DFT-HSE06 run on CoSb₂Sm [No. 129] finished: magnetic moment = 1.93 μB/atom
DFT-HSE06 run on Co2Al5 [P63/mmc], W substituting for Co (12-fold site), 1 in 8 (remark: doubtful: it includes the strain energy of another functional's geometry) finished: substitutional energy = 1.85 eV
DFT-r2SCAN run on AlC₂HfTa₂ [No. 194], Ge substituting for C, 1 in 16 finished: substitutional energy = 4.52 eV
r²SCAN+rVV10 run on B₂PbSe₄ [No. 97], P substituting for Se, 1 in 16 finished: net spin magnetic moment per cell = 1 μ_B, largest local spin magnetic moment μ_spin = 0.234 μ_B
r²SCAN+D3(BJ)-ATM run on KLuO₂ [No. 194], (112̄0) face, 8.4 Å film finished: EA = 0.93 eV
DFT-r2SCAN run on Nb₄Ta₃Zr [No. 123], neutral Zr vacancy, 32-atom cell finished: density of states within about 0.4 eV of the Fermi energy = 1.209 states/eV per atom
DFT-HSE06 run on GaRu₂Sc₄Zn [No. 166], (112̄0) face, 4.6 Å film (remark: doubtful: it includes the strain energy of another functional's geometry) finished: surface energy γ = 1.46 J m⁻²
DFT-r2SCAN run on Mn2ZnC [R3m], (11-20) surface, 5.6 Å film finished: magnetic moment = 1.46 μB/atom
DSH run on CrMg₂N₄Sr [No. 31], S substituting for N (site 1 of 3), 1 in 16 finished: calculated largest E_g near the Fermi energy = 3.203 eV, calculated occupied-unoccupied gap = 3.203 eV, net spin magnetic moment per cell = 1 μ_B, largest local spin magnetic moment μ_spin = 1.101 μ_B
DFT (LDA) run on InNbTi₂ [No. 225], (110) face, 11.6 Å film finished: calculated bandgap = 0.00 eV
DFT-PBEsol run on CCr₃Nb₃ [No. 227], Ta substituting for Nb, 1 in 12 finished: substitutional energy = -0.20 eV
DFT-PBEsol run on ScIn3GaN5 [R3m] finished: ΔH_f = -0.40 eV/atom
PET-OMAD-S (machine-learned potential) run on ordered MgIn₀.₈Al₀.₂ [No. 123], (110) face, 6.8 Å film finished: surface energy γ = 0.61 J m⁻²
PET-MAD-S 1.6 (machine-learned potential) run on AlGaIn₄P₃Sb₃ [No. 25] finished: bulk modulus B_0 = 55 GPa
SOGGA run on Be₃Te₄Zn [No. 215], Ga substituting for Be, 1 in 12 finished: net spin magnetic moment per cell = 0.925 μ_B, largest local spin magnetic moment μ_spin = 0.206 μ_B
rev-vdW-DF2 run on Pd₂SrZn [No. 12], neutral Zn-on-Pd antisite defect, 36-atom cell, from the pure elements (remark: doubtful: it includes the strain energy of another functional's geometry) finished: formation energy E_f = 0.68 eV
rMS-RPBEl run on Sc5Sb4Bi [Immm] finished: density of states within about 0.4 eV of the Fermi energy = 0.195 states/eV per atom
MS1 run on Fe2S3N [Pm] finished: density of states within about 0.4 eV of the Fermi energy = 0.235 states/eV per atom, degree of spin polarisation around E_F = -22.94 %, largest local spin magnetic moment μ_spin = 0.871 μ_B
DFT-PBEsol run on Ba₃BiO₉Sc₂ [No. 164], neutral interstitial C, 30-atom cell finished: density of states within about 0.4 eV of the Fermi energy = 0.000 states/eV per atom
DFT-PBEsol run on IrMo₃Pt₂ [No. 10], (100) face, 9.7 Å film finished: workfunction = 5.17 eV
PET-OMat-S (machine-learned potential) run on Cd5ZnSe6 [P3m1], neutral Se vacancy (site 6 of 6), 36-atom cell, from the pure elements finished: formation energy E_f = 2.64 eV
DFT-HSE06 run on WB [C2/c], S substituting for B, 1 in 14 finished: substitutional energy = 4.46 eV
DFT-PBEsol run on Ag₄Cu₄Rh [No. 139] finished: bulk modulus B_0 = 152 GPa
r²SCAN+rVV10 run on VPtS4 [C2/m] finished: density of states within about 0.4 eV of the Fermi energy = 0.308 states/eV per atom, degree of spin polarisation around E_F = 58.72 %, largest local spin magnetic moment μ_spin = 1.162 μ_B
DFT-r2SCAN run on CGe₃Si₈ [No. 156], As substituting for Si (site 5 of 8), 1 in 32 finished: lattice parameter a = 3.787 Å, length of lattice vector c = 18.54 Å, average distance from the dopant site to its 4 nearest neighbors = 2.433 Å, volumetric strain based on volume per atom = 0.155 %
PET-OMat-S (machine-learned potential) run on Bi₂O₆Sr [No. 193] finished: cell volume per atom = 17.0 Å3/atom [measured: Bi2O6Sr (P-31m): volume 15.77 Å³/atom (diffraction)]
HISS run on AgPd₂Ti₂, (100) film, about 15 Å thick (on the ordered crystal's own axes), with Ni for the outermost Pd finished: magnetic moment = 0.33 μB/atom
DFT-HSE06 run on PoSn [No. 216], (110) face, 5.1 Å film finished: EA = 3.54 eV
DFT-r2SCAN run on C₂InSiZr₄ [No. 187], (112̄0) face, 5.0 Å film finished: surface energy γ = 2.04 J m⁻²
OFR2 run on CoO₆Pb₂U [No. 225] (remark: doubtful) finished: cell volume per atom = 12.9 Å3/atom
DFT-r2SCAN run on NiCu8Ga6 [R-3], (10-11) surface, 11.0 Å film finished: avg. NN distance r_NN = 2.421 Å, slab thickness d between the centres of the outermost atoms = 10.21 Å, minimum distance between any two atoms = 2.325 Å
DFT-r2SCAN run on IrRhW [No. 11] finished: cell volume per atom = 14.5 Å3/atom